First-principles data

Formula  Symmetry  Functional  Formation energy [eV per atom]  experiment
SrTcO3  Cmc21  r²SCAN  -2.4  -
Mn₄SiO₁₀  P4̄2₁m, tetragonal  r2SCAN+U  -2.1  -
thionyl chloride  P2₁/c, monoclinic  HSE06+D3  -0.6  -
Cr₂PtFeCuTe₄  P3m1, trigonal  r²SCAN  -0.2  -
ZrMo2O7  P21/c  r2SCAN+rVV10  -2.6  -
nickel oxide  P6₃/mmc, hexagonal  r2SCAN+U  -1.2  NiO (Fm-3m): formation enthalpy = -239.7 kJ/mol (298 K, Kubaschewski thermochemical tables)
AlMn₃As₃  Cm, monoclinic  r2SCAN+rVV10  -0.3  -
NiSc2Se5  Cm  r2SCAN+rVV10  -1.3  -
LaLi₃As₂  Pbcn, orthorhombic  r²SCAN  -1.1  -
Cu₃LaO₆  R3m, rhombohedral  r²SCAN  -1.3  -
Au₅NiCaAs₃  Pca2₁, orthorhombic  r²SCAN  -0.2  -
VGa₃O₆  C2/c, monoclinic  r2SCAN+U  -2.3  -
K3OsTa2O6(BO3)2  Ima2  r²SCAN  -2.5  -
ZnNiSc₄  F4̄3m, cubic  r²SCAN  -0.3  -
Sc₃O₅  P1, triclinic  r²SCAN  -3.5  -
NbLaBaO₅  P1, triclinic  r²SCAN  -3.3  -